Computed values

Cd1 Ir5 [#123] by HSE06 → elastic constant C33 426.6 GPa, elastic constant C44 118.2 GPa, Poisson's ratio (Hill average) 0.286, longitudinal speed of sound in a polycrystal 4.897 km/s, transverse speed of sound in a polycrystal 2.681 km/s, elastic Debye temperature 362.4 K
chalcopyrite ZnSiSb₂ by PBEsol → elastic constant C33 85.30 GPa, elastic constant C44 41.52 GPa, highest zone-centre vibration of the computed cell 337.3 cm⁻¹, Poisson's ratio (Hill average) 0.262, longitudinal speed of sound in a polycrystal 4.387 km/s, transverse speed of sound in a polycrystal 2.492 km/s
Ba2 O1 Te1 [#129] by r2SCAN → elastic constant C33 72.56 GPa, elastic constant C44 11.05 GPa, Poisson's ratio (Hill average) 0.308, longitudinal speed of sound in a polycrystal 3.368 km/s, transverse speed of sound in a polycrystal 1.773 km/s, elastic Debye temperature 185.3 K; vs measured: Debye temperature 158 K (calorimetric, T^3 term of heat capacity)
AgCuSn [I4mm] by r2SCAN → elastic constant C33 155.6 GPa, elastic constant C44 31.18 GPa, Poisson's ratio (Hill average) 0.437
ordered YOBr₀.₅I₀.₅ [#99] by LDA → elastic constant C33 29.71 GPa, elastic constant C44 16.21 GPa, Poisson's ratio (Hill average) 0.217
Sb2GaN2As [P3m1] by HSE06 → elastic constant C33 139.2 GPa, elastic constant C44 44.25 GPa, Poisson's ratio (Hill average) 0.369, longitudinal speed of sound in a polycrystal 4.305 km/s, transverse speed of sound in a polycrystal 1.958 km/s, elastic Debye temperature 247.7 K
O6 S1 Sr1 W1 [#143] by HSE06 → elastic constant C33 52.92 GPa, elastic constant C44 26.68 GPa, Poisson's ratio (Hill average) 0.330, longitudinal speed of sound in a polycrystal 3.820 km/s, transverse speed of sound in a polycrystal 1.925 km/s, elastic Debye temperature 262.3 K
CdZnIn4O8 [R3m] by PBEsol → elastic constant C33 204.7 GPa, elastic constant C44 36.00 GPa, Poisson's ratio (Hill average) 0.364, longitudinal speed of sound in a polycrystal 5.465 km/s, transverse speed of sound in a polycrystal 2.530 km/s, elastic Debye temperature 358.7 K
Ba1 Bi1 Br1 Sr1 [#166] by PBEsol → elastic constant C33 31.72 GPa, elastic constant C44 15.57 GPa, highest zone-centre vibration of the computed cell 124.0 cm⁻¹, Poisson's ratio (Hill average) 0.324, longitudinal speed of sound in a polycrystal 2.777 km/s, transverse speed of sound in a polycrystal 1.419 km/s
Ba1 Ge2 La1 Ru2 [#99] by HSE06 → elastic constant C33 25.50 GPa, elastic constant C44 17.48 GPa, Poisson's ratio (Hill average) 0.199, longitudinal speed of sound in a polycrystal 3.420 km/s, transverse speed of sound in a polycrystal 2.098 km/s, elastic Debye temperature 235.5 K
O6 Pb1 Sn1 Y2 [#148] by PBEsol → elastic constant C33 157.8 GPa, elastic constant C44 42.11 GPa, Poisson's ratio (Hill average) 0.305, longitudinal speed of sound in a polycrystal 5.254 km/s, transverse speed of sound in a polycrystal 2.780 km/s, elastic Debye temperature 373.1 K
Al1 Nb3 Sn1 W3 [#146] by PBEsol → elastic constant C33 321.7 GPa, elastic constant C44 123.0 GPa, Poisson's ratio (Hill average) 0.296, longitudinal speed of sound in a polycrystal 5.401 km/s, transverse speed of sound in a polycrystal 2.908 km/s, elastic Debye temperature 378.4 K
Mg1 Mo1 Rh2 [#123] by PBEsol → elastic constant C33 221.1 GPa, elastic constant C44 121.8 GPa, Poisson's ratio (Hill average) 0.267, longitudinal speed of sound in a polycrystal 5.782 km/s, transverse speed of sound in a polycrystal 3.259 km/s, elastic Debye temperature 442.3 K
Al4 Ba1 Ge2 Si1 [#123] by PBEsol → elastic constant C33 67.55 GPa, elastic constant C44 11.22 GPa, Poisson's ratio (Hill average) 0.363, longitudinal speed of sound in a polycrystal 4.107 km/s, transverse speed of sound in a polycrystal 1.902 km/s, elastic Debye temperature 229.8 K
Mo1 Ru2 Zr3 [#123] by HSE06 → elastic constant C33 339.9 GPa, elastic constant C44 60.73 GPa, Poisson's ratio (Hill average) 0.320, longitudinal speed of sound in a polycrystal 5.642 km/s, transverse speed of sound in a polycrystal 2.902 km/s, elastic Debye temperature 372.6 K
Al4 Ti2 Zr1 [#139] by PBEsol → elastic constant C33 196.0 GPa, elastic constant C44 79.18 GPa, Poisson's ratio (Hill average) 0.232, longitudinal speed of sound in a polycrystal 7.259 km/s, transverse speed of sound in a polycrystal 4.290 km/s, elastic Debye temperature 551.4 K